{"formula": "Rb3NbSeTe3", "sg": "R3m", "case": "-1.2% biaxial strain in the (0001) plane", "xc": "PBEsol", "cell volume per atom [Å3/atom]": 39.4}
{"formula": "SnZnF6", "sg": "R-3", "xc": "PBEsol", "cell volume per atom [Å3/atom]": 13.7, "expt.": "volume = 13.55 Å³/atom (diffraction)"}
{"formula": "Ni2RuMgC", "sg": "P4/mmm", "xc": "LDA", "density of electronic states g(E) within roughly 0.2 eV on either side of the Fermi level [states/eV per atom]": 0.325}
{"formula": "AgLuYO2", "sg": "I4mm", "xc": "HSE06", "cell volume per atom [Å3/atom]": 17.8}
{"formula": "YAuAgGa", "sg": "Imm2", "xc": "TM", "density of electronic states g(E) within roughly 0.4 eV on either side of the Fermi level [states/eV per atom]": 0.361}
{"formula": "Na6AsPS8", "sg": "Pm", "xc": "r2SCAN", "formation energy per atom [eV per atom]": -0.96}
{"formula": "MgS2", "sg": "Pnnm", "xc": "LDA", "cell volume per atom [Å3/atom]": 18.6}
{"formula": "Cu4Au5", "sg": "I4/mmm", "xc": "r²SCAN+rVV10+SOC", "cell volume per atom [Å3/atom]": 14.6}
{"formula": "Pb2SrTl2Se4", "sg": "C2/m", "case": "on the lattice of Cs2SrPb2Se4", "xc": "HSE06", "calculated Eg^dir [eV]": 2.046}
{"formula": "NbLaS4", "sg": "I41/a", "xc": "PBEsol+DMFT", "largest screened d-shell local moment in the paramagnetic phase [Bohr magnetons]": 0.000, "instantaneous d-shell moment (maximum over sites) [Bohr magnetons]": 1.641}
{"formula": "BaCdOPo", "sg": "P63mc", "xc": "vdW-DF2", "elastic constant C13 [GPa]": 22.09, "elastic constant C33 [GPa]": 49.07, "elastic constant C44 [GPa]": 15.44, "Voigt-Reuss-Hill Poisson ratio ν_VRH": 0.310, "longitudinal wave velocity of the polycrystalline aggregate [km/s]": 3.064, "polycrystalline transverse sound velocity [km/s]": 1.608}
{"formula": "ZnZrSc2", "sg": "P4/mmm", "xc": "PET-MAD-S 1.6 (machine-learned potential)", "remark": "without LO-TO splitting", "highest Γ-point phonon frequency [cm-1]": 192}
{"formula": "Ta2Se3", "sg": "P21/m", "case": "-1.2% biaxial strain in the (100) plane", "xc": "MACE-MPA-0 (machine-learned potential)", "lowest zone-centre optic mode frequency (negative when imaginary) [cm-1]": 66.07}
{"formula": "SrCs2F4", "sg": "I4/mmm", "xc": "PBEsol", "remark": "doubtful", "directionally averaged hole effective mass (harmonic mean) [m_e]": 3.726}
{"formula": "RhKRb2F6", "sg": "Fm-3m", "xc": "PBEsol", "cell volume per atom [Å3/atom]": 17.5, "expt.": "volume = 17.48 Å³/atom (diffraction)"}
{"formula": "YLaO2", "sg": "R-3m", "xc": "WC", "remark": "doubtful: it includes the strain energy of another functional's geometry", "formation energy per atom [eV per atom]": -2.98}